Computed values

- ordered YSc1.5Al0.5N3 (No. 12), at a pressure of 5 GPa: HSE06+D3(BJ) theoretical minimum vertical band gap 2.131 eV
- GeY2Sb2Te7 (No. 156), biaxially strained by +1.5% in the (0001) plane: HSE06@PBE theoretical minimum vertical band gap 0.779 eV
- NaLiSe (No. 129): PET-MAD-S 1.6+D3(BJ) (machine-learned potential) lowest ω_opt(Γ) (< 0 if imaginary) 107.6 cm^-1
- hexagonal GST-147 (No. 164), biaxially strained by +1.2% in the (0001) plane: HSE06@PBE (remark: doubtful: the step to a band edge, which was taken from another method's bands, may not hold here) theoretical minimum vertical band gap 0.248 eV
- rhombohedral BaTiO3 (R3m), +3% biaxial strain in the (0001) plane: WC volume 13.5 Å^3/atom; vs measured: unstrained BaTiO3 (R3m): volume 12.84 Å³/atom (diffraction)
- Sr2BiTaO6 (No. 148), biaxially strained by +2% in the (0001) plane: GGA-PBEsol (remark: without LO-TO splitting) highest phonon wavenumber at q = 0 (without LO–TO splitting) 731 cm^-1
- indium oxyfluoride (No. 70), applied [100]–[010] shear of +6.75%: PET-OMat-S (machine-learned potential) strain energy Es 13.07 meV per atom, τ_shear 4.701 GPa
- layered lithium niobite, biaxially strained by +1% in the (11-20) plane: optB88-vdW me* 1.52 m_e